We ran BEEF-vdW on MoSnS2Se2 (P-6m2) (remark: doubtful: it relaxed to a cell whose proportions differ from the given one's by over 8%) and found that its volume per atom is 23.5 Å^3/atom. We ran r2SCAN meta-GGA on IrLaSb (I4$_1$md) and found that its volume per atom is 25.2 Å^3/atom. We ran PET-OMAD-S (machine-learned potential) on AsBSi$_2$ (I-42d) and found that its volume per atom is 16.1 Å^3/atom. We ran r2SCAN meta-GGA on BIn$_4$Sb$_5$ (R3m) and found that its volume per atom is 31.9 Å^3/atom. When CuSn2 (Fm-3m) is calculated with GGA-PBEsol, the volume per atom is 21.7 Å^3/atom. When ordered InTe$_{0.5}$Se$_{0.5}$ (Cm) (under uniaxial strain of +3% in the [010] direction) is calculated with optB88-vdW (remark: doubtful: it relaxed to a cell whose proportions differ from the given one's by over 8%), the volume per atom is 31.4 Å^3/atom. We ran GGA-PBEsol on CoW$_2$ (I4/mcm) and found that its volume per atom is 13.8 Å^3/atom. We ran BEEF-vdW on cooperite (platinum(II) sulfide) (under uniaxial strain of -0.5% in the [100] direction) and found that its volume per atom is 19.2 Å^3/atom. When unstrained PtS (P42/mmc) is measured, the volume is 18.36 Å³/atom (diffraction). When Ca$_2$Mg$_3$Pd$_2$ (C2/m) ((001)-plane biaxial strain: +1%) is calculated with HSE06 hybrid DFT, the volume per atom is 23.4 Å^3/atom. We ran PET-MAD-S 1.6 (machine-learned potential) on HgRb$_2$Se (Fm-3m) and found that its volume per atom is 35.5 Å^3/atom. We ran HSE06 hybrid DFT on La$_3$LuO$_6$ (P3m1) (P = 10 GPa) and found that its volume per atom is 14.4 Å^3/atom. When AgInMn$_2$Te$_4$ (I-42m) is calculated with MACE-MPA-0+D3(BJ) (machine-learned potential), the volume per atom is 32.1 Å^3/atom. We ran GGA-PBEsol on CaPdPtSc$_2$ (Cmcm) and found that its volume per atom is 22.0 Å^3/atom. When Hg$_6$SSe$_4$Te (Cm) is calculated with HSE06 hybrid DFT, the volume per atom is 29.8 Å^3/atom. When CdO$_6$TeTi (P312) is calculated with r2SCAN meta-GGA, the volume per atom is 12.3 Å^3/atom. When PtS$_2$Se$_2$Ti (P-3m1) is calculated with r²SCAN+D3(BJ), the volume per atom is 20.6 Å^3/atom. When Bi$_2$Mg$_2$NaRb (P4mm) is calculated with GGA-PBEsol, the volume per atom is 32.8 Å^3/atom. When Au$_3$Mg$_2$Nb (P4/mmm) is calculated with GGA-PBEsol, the volume per atom is 17.1 Å^3/atom. When Al$_4$GeLu$_2$SiZn$_2$ (Amm2) is calculated with PET-OMat-S (machine-learned potential), the volume per atom is 18.1 Å^3/atom. We ran HSE06 hybrid DFT on ordered W$_{0.5}$Mo$_{0.5}$Pt$_2$ (P4/mmm) (under uniaxial strain of +0.8% in the [001] direction) and found that its volume per atom is 15.1 Å^3/atom. We ran r2SCAN meta-GGA on Al$_2$GaSiSr (I4mm) and found that its volume per atom is 20.5 Å^3/atom. We ran MS1 on BInNP (P3m1) (P = 7.5 GPa) and found that its volume per atom is 13.2 Å^3/atom. When AuNiTi$_2$ (P4mm) is calculated with MACE-MPA-0 (machine-learned potential), the volume per atom is 15.3 Å^3/atom. When Al4PAs3 (P-4m2) (+2% biaxial strain in the (001) plane) is calculated with PBEsol+D3(BJ), the volume per atom is 22.1 Å^3/atom.